DFT results

Within r²SCAN, LiTlBr2Cl2 [Cm, monoclinic] (remark: doubtful) is found to have a hole mass (harmonic mean over directions) of 1.245 m_e.
Within PET-MAD-S 1.6 (machine-learned potential), barium titanium phosphide (BaTiP2) [R-3m, rhombohedral] is found to have a bulk modulus of 74 GPa.
AuAlSiSe4 [I-4] was studied in PBEsol, where its elastic constant C13 equals 33.96 GPa, its elastic constant C33 equals 64.64 GPa, its elastic constant C44 equals 29.41 GPa, its Poisson's ratio (Hill average) equals 0.272, its longitudinal speed of sound in a polycrystal equals 3.560 km/s and its transverse speed of sound in a polycrystal equals 1.992 km/s.
strontium cobalt oxide (SrCo2O3) [Cmmm, orthorhombic] was studied in HSE06 (remark: doubtful: it includes the strain energy of another functional's geometry), where its formation energy equals -1.74 eV per atom.
Within mBEEF, indium sulfide (In2S3) [Cc, monoclinic] (-4.5% uniaxial strain along [010]) is found to have a mean electron effective mass of 0.28 electron masses.
In the lab, NiGe (Pnma) shows a volume of 13.40 Å³/atom (diffraction). nickel germanide (NiGe) [P63/mmc, hexagonal] was studied in PBEsol, where its volume equals 13.6 Å³ per atom.
Within HSE06, intermetallic Ta7Ni [Pm-3, cubic] is found to have a volume of 17.3 Å³ per atom.
Within LDA, Mn2IrCo2PdGa2 [P-4m2] is found to have a density of states within about 0.2 eV of the Fermi level of 0.455 states/eV per atom, a spin polarisation near the Fermi level of 42.02 % and a largest spin moment on one atom of 3.136 μB.
intermetallic YV2Ru3 [P4/mmm, tetragonal] (at 6 GPa) was studied in r²SCAN, where its change in volume equals -2.927 %.
Within HSE06, SnGe11Si2 [R3m, rhombohedral] is found to have a theoretical band gap of 0.43 eV.
Within PBEsol, Ba2BiAsO6 [R-3, rhombohedral] (on the lattice of Ba2BiSbO6) is found to have a bulk modulus of 92 GPa.
intermetallic Y4Ga3Sn [Pmm2, orthorhombic] was studied in optPBE-vdW, where its volume equals 25.1 Å³ per atom.
δ-TaN [Fm-3m, cubic] (at 7.5 GPa) was studied in r²SCAN, where its density of states within about 0.2 eV of the Fermi level equals 0.389 states/eV per atom and its mean Fermi velocity equals 10.38 10⁵ m/s.
Within r²SCAN, ordered Ga0.6Al0.4P0.8Sb0.2 [R3m, rhombohedral] (-1.5% biaxial strain in the (11-20) plane) (remark: doubtful: the gap is so narrow that the bands may be crossed or inverted) is found to have a theoretical band gap of 0.09 eV.
Within PET-MAD-S 1.6 (machine-learned potential), NbTiCSi [R3m, rhombohedral] is found to have a formation energy of -0.70 eV per atom.
Within HSE06, molybdenum ruthenium silicide (MoRuSi) [Pnma, orthorhombic] (remark: doubtful: it includes the strain energy of another functional's geometry) is found to have a formation energy of -0.47 eV per atom.